Computed values

compound, space group, system, functional, remark, heat of formation [eV atom⁻¹], experiment
Rb2PdBrCl2I, Amm2, -, PET-OMat-S (machine-learned potential), -, -1.38, -
MnFe2Al, "F-43m, no. 216", -, RPA@PBEsol, not the ground state; doubtful: it includes the strain energy of another functional's geometry, -0.15, -
CaAs, "P6_3/mmc, no. 194", starting prototype: NiAs, DFT-HSE06, doubtful: it includes the strain energy of another functional's geometry, -0.82, -
FeZr2Ga2, P4/mbm, -, DFT-r2SCAN, -, -0.47, -
YNiLi, Pmma, -, DFT-r2SCAN, -, -0.17, -
Cd3PbS3Se, P4/mmm, -, LAK, -, -0.70, -
BaAg2Ga, "R-3m, no. 166", -, PET-OMAD-S (machine-learned potential), -, -0.23, -
RbInP, "C2/m, no. 12", -, DFT-PBEsol, -, -0.38, -
Au3Cu, "P6_3/mmc, no. 194", -, WC, -, -0.01, Au3Cu (phase not stated): formation enthalpy = -16.1 kJ/mol (298 K)
PtCu, "Pmmn, no. 59", -, DFT-PBEsol, -, -0.09, -
Rh3CuAl4, "Pmmm, no. 47", -, RPA@PBEsol, doubtful: it includes the strain energy of another functional's geometry, -0.86, -
PbMoO4, I41/amd, -, r²SCAN-L, -, -1.95, PbMoO4 (I41/a): formation enthalpy = -1060 kJ/mol (solution calorimetry)
Pb3Ni2S5, "Cmmm, no. 65", -, r²SCAN+rVV10, -, -0.41, -
KLaBr4, "P4/mmm, no. 123", -, LDA+SOC, -, -2.20, -
ZrSeS4, P2/m, -, DFT (LDA), doubtful: it includes the strain energy of another functional's geometry, -0.87, -
TiRu3Al5, Imm2, -, DFT-PBEsol, -, -0.29, -
CoPt5, P4/mmm, -, DFT-PBEsol, -, -0.04, -
GaAl6NP6, "Cm, no. 8", -, r²SCAN+D3(BJ), doubtful: it includes the strain energy of another functional's geometry, -0.73, -
ordered ScTe0.5S0.5, "P4/mmm, no. 123", -, DFT-r2SCAN, -, -1.52, -
LiNbRhTl, "F-43m, no. 216", -, RPA@r²SCAN, -, -0.22, -
KInTe, Cmcm, -, MS0, -, -0.74, -
TiAlCu3, "R-3m, no. 166", "R-3m ordered phase, 37% dissimilar pairs", DFT-r2SCAN, -, -0.13, -
ordered K1.5Rb1.5H2Br, "C2, no. 5", -, DFT-r2SCAN, -, -0.84, -
CsRbMgI4, Cmmm, -, DFT-HSE06, -, -1.51, -